DFT results

With revTPSS, we obtain for monoclinic H4MnO2BrCl (Cm) (remark: not the ground state; doubtful: it includes the strain energy of another functional's geometry) a heat of formation of -0.91 eV/atom.
Calculations on zinc-blende indium antimonide (F-43m) with revTPSS yield a cell volume per atom of 35.2 Å³/atom. In the lab, it shows a volume of 33.98 Å³/atom (diffraction).
Calculations on the (11-20) surface of MnVN2 (R-3m) (7.2 Å film) with DFT-PBE (remark: doubtful) yield a max. atomic spin moment m_s of 3.036 μ_B.
Calculations on trigonal VZrCN (P3m1) with DFT-PBEsol yield a cell volume per atom of 10.6 Å³/atom.
With rev-vdW-DF2, we obtain for a two-dimensional crystal of 3R-molybdenum disulphide (2 layers) (remark: doubtful) an ionization energy of 5.71 eV. In the lab, MoS2 (2H monolayer, P63/mmc) shows an ionisation energy of 6.02 eV (monolayer, UPS).
Calculations on the monoclinic PdNiSi2 (100) surface (P2_1) (4.5 Å film) with DFT-PBEsol yield an electron work function of 4.89 eV.
Calculations on the tetragonal ordered Ga0.8Al0.2As (100) surface (I-4) (13.5 Å film) with DFT-PBEsol yield an ionization energy of 4.55 eV.
Calculations on the MnP-type palladium monosilicide (100) surface (5.6 Å film) with DFT-PBEsol yield a near-Fermi-level density of states (DOS, window half-width ≈ 0.2 eV) of 0.440 states/eV per atom.
With DFT-PBE, we obtain for SnSi4C5 (R3m) a unit cell dimension a of 3.193 Å and a lattice parameter c of 39.44 Å.
With DFT-PBE, we obtain for Ga_Zn in orthorhombic ordered Mg0.5Zn0.5Te0.25Se0.75 (Fmm2) (25% Ga) a unit cell dimension a of 8.598 Å, a unit-cell parameter b of 8.512 Å, a lattice parameter c of 12.02 Å, an average nearest-neighbor distance at the 4-coordinate dopant site of 2.672 Å and a change in cell volume per atom of 2.536 %.
Calculations on the CuPt-ordered GaAs0.5Sb0.5 (11-20) surface (8.3 Å film) with DFT-PBE yield a calculated E_g (direct) of 1.029 eV. In experiments on bulk GaAs0.5Sb0.5 (alloy, F-43m), the band gap is 0.81 eV.
With revPBE, we obtain for the (100) surface of TiMoCo2Si2 (Pmn21) (5.4 Å film) a calculated E_g of 0.00 eV.
Calculations on the (110) surface of MgTe (Fm-3m) (8.4 Å film) with DFT-PBEsol yield a calculated E_g (direct) of 0.870 eV. When bulk MgTe (F-43m) is measured, the band gap is 3.5 eV (quoted in the Experimental column of Table 1).
Calculations on ScGe2SbTe5 (P3m1) with rVV10 yield a Hill-averaged shear modulus G_H of 21.04 GPa, a Hill Young's modulus E_H of 53.96 GPa, a second-order elastic constant C11 of 76.75 GPa and a second-order elastic constant C12 of 22.80 GPa.
Calculations on the tetragonal zinc tin antimonide (001) surface (P-4m2) (9.4 Å film) with DFT-PBEsol (remark: doubtful) yield a near-Fermi-level density of states (DOS, window half-width ≈ 0.2 eV) of 0.215 states/eV per atom.
With DFT (LDA), we obtain for a sheet of 2H-MoTe2 (P63/mmc) (2 layers) an ionization energy of 4.96 eV. In experiments on MoTe2 (P63/mmc), the ionisation energy is 4.9 eV ((0001) face, photoemission).